MS-PBEl gives 3R-CuAlO2 (ε_[0001] = -2%, uniaxial) a volume of 10.0 Å³ per atom. When unstrained CuAlO2 (R-3m) is measured, the volume is 10.04 Å³/atom (diffraction).
GGA-PBEsol predicts that BaZrSiO5 (space group C2/c) has a volume of 14.2 Å³ per atom.
r²SCAN gives Ga4Al3PAs6 (space group R3m) a volume of 22.5 Å³ per atom.
GGA-PBEsol gives SrLa2Se4 (strontium lanthanum selenide) (space group Fd-3m) a volume of 34.9 Å³ per atom.
LDA gives LaIr2B2N (space group I4/mmm) a volume of 12.4 Å³ per atom.
TM predicts that the V-Fe compound V3Fe (space group Pm-3n) ((001) in-plane biaxial strain of -1.5%) has a volume of 12.1 Å³ per atom.
r²SCAN predicts that Rb3AuBr2 (rubidium gold bromide) (space group I4/mmm) has a volume of 41.8 Å³ per atom.
BLYP+U predicts that Cu2CdSiTe3Se (space group Cm) has a volume of 29.5 Å³ per atom.
GGA-PBEsol predicts that ZrSnO4 (zirconium tin oxide) (space group P212121) has a volume of 11.1 Å³ per atom.
SG4 gives Ta2P2TeSe (space group C2) a volume of 17.9 Å³ per atom.
MACE-MPA-0 (machine-learned potential) gives the Pt-Au compound Pt4Au (space group I4/m) a volume of 16.1 Å³ per atom.
r²SCAN gives AsP3 (space group R3) a volume of 20.6 Å³ per atom.